tetragonal LaSeF: theory against experiment

Band gap: calculated: DFT (LDA) 0.98 eV; TPSSh 1.74 eV; DFT-PBE 1.22 eV; BLYP 1.39 eV; DFT-HSE06 1.99 eV; WC 1.07 eV; rev-vdW-DF2 1.12 eV; LDA+SOC 0.96 eV; B3PW91 2.42 eV; DFT-PBEsol 1.03 eV; r²SCAN+rVV10 1.60 eV; DFT-r2SCAN 1.65 eV; mBEEF 1.87 eV; SOGGA 0.93 eV | expt.: 2.2 eV; 2.3 eV (powder, diffuse reflectance)
Lattice constant a: calculated: DFT-r2SCAN 4.153 Å; DFT-HSE06 4.134 Å | expt.: 4.14 Å (β, PbFCl type); 4.138 Å (X-ray diffraction)
Lattice constant c: calculated: DFT-r2SCAN 7.163 Å; DFT-HSE06 7.195 Å | expt.: 7.152 Å (X-ray diffraction); 7.17 Å (powder XRD); 7.132 Å (powder X-ray diffraction)